Calculated properties

In3P2Sb (space group I-4m2); MACE-MPA-0 (machine-learned potential); volume per atom: 29.6 Å3/atom
GeSi9 (space group Cm), +2% uniaxial strain along [010]; GFN1-xTB (tight binding); volume per atom: 22.4 Å3/atom
wurtzite CdS (space group P63mc); SevenNet-0 (machine-learned potential); volume per atom: 26.3 Å3/atom; vs experiment: volume 25.12 Å³/atom (diffraction)
SiGe (space group Pm), -1% biaxial strain in the (001) plane; PET-OMAD-S (machine-learned potential); volume per atom: 20.9 Å3/atom
YSc2AlN4 (space group C2/m), -2% biaxial strain in the (100) plane; PBE; volume per atom: 11.4 Å3/atom
PbAl (space group R-3m); EAM (force field); volume per atom: 24.8 Å3/atom
PbSnO3 (space group R3c); PBE; volume per atom: 14.2 Å3/atom; vs experiment: PbSnO3 (Fd-3m): volume 15.39 Å³/atom (diffraction)
cubic CsPbBr3, -1.2% uniaxial strain along [110]; PBEsol; volume per atom: 40.4 Å3/atom; vs experiment: unstrained CsPbBr3 (Pm-3m): volume 40.45 Å³/atom (diffraction)